HSE06 predicts that Ta$_{4}$VCr$_{5}$ (space group P4/mmm, #123) has a calculated band gap of 0.00 eV.
PBEsol predicts that VMnFeAl (space group F$\bar{4}$3m, #216) has a bulk modulus of 225 GPa.
LDA (VWN) predicts that Ba4SSe3 (space group R-3m) has a mean electron effective mass of 0.42 electron masses.
DD-RSH-CAM predicts that Rb$_{2}$LiAsF$_{6}$ (space group Fm$\bar{3}$m, #225) has a calculated band gap of 8.58 eV.
r2SCAN+D3(BJ) predicts that CdI2-type NiO$_{2}$ has a mean electron effective mass of 0.80 electron masses.
PBEsol+DMFT predicts that Ca$_{2}$RuCuO$_{6}$ (space group R3, #146) has a largest lasting moment of a d shell in the paramagnet of 1.395 μB, a largest instantaneous moment of a d shell of 2.129 μB and a mass enhancement of the quasiparticles of 2.619.
PBEsol predicts that FeCo$_{6}$Pt$_{7}$ (space group C2/m, #12) (under biaxial strain of +3% in the (001) plane, other dimensions fixed) has a mean distance to the nearest neighbour of 2.630 Å, a shortest distance from Co to its first shell of neighbours of 2.627 Å and a longest distance from Co to its first shell of neighbours of 2.730 Å.
PET-MAD-S 1.6 (machine-learned potential) predicts that Pt$_{3}$Ag$_{5}$ (space group Cmmm, #65) has a shear modulus (Hill average) of 37.16 GPa, a Young's modulus (Hill average) of 101.9 GPa, an energy relative to the R-3m structure of 26.08 meV/atom, a Poisson's ratio (Hill average) of 0.371, a longitudinal speed of sound in a polycrystal of 3.573 km/s and a transverse speed of sound in a polycrystal of 1.617 km/s.
PBEsol predicts that Ag2B2S3Se (space group C2) (C2 order with 54% unlike pairs) has a volume of 16.3 Å³ per atom.
optB88-vdW gives K2SrSb2O7 (space group I4/mmm) a formation energy of -1.99 eV per atom.
r2SCAN+D3(BJ) predicts that CN$_{6}$O (space group Pnma, #62) (remark: doubtful: the pseudopotential, basis or grid may have caused an error) has a lattice constant a of 5.370 Å, a lattice constant b of 5.508 Å, a lattice constant c of 13.84 Å and a density of 1.818 g/cm³. Experimentally, it has a = 5.431, b = 5.797, c = 13.8 Å (150 K, diffraction, on the paper's own axes).
RS-DDH gives RbKHgTe (space group F$\bar{4}$3m, #216) a calculated band gap of 2.69 eV.
PBEsol gives TiSiO4 (space group Pmmm) a calculated band gap of 1.22 eV.
r2SCAN gives MgLaFe2Sb2 (space group P-3m1) (remark: doubtful) a volume of 21.7 Å³ per atom.
PET-OMat-S (machine-learned potential) gives MoWCo3 (space group Cc) a lowest optical phonon at the zone centre (negative if imaginary) of 85.25 cm⁻¹.
r2SCAN gives Cu$_{3}$AuS$_{2}$ (space group R32, #155) (uniaxially strained by +3% along [0001]) a lattice constant a of 6.890 Å, a lattice constant c of 8.408 Å, a density of 6.509 g/cm³, a mean distance to the nearest neighbour of 2.184 Å, a shortest distance from S to its first shell of neighbours of 2.158 Å and a longest distance from S to its first shell of neighbours of 2.315 Å.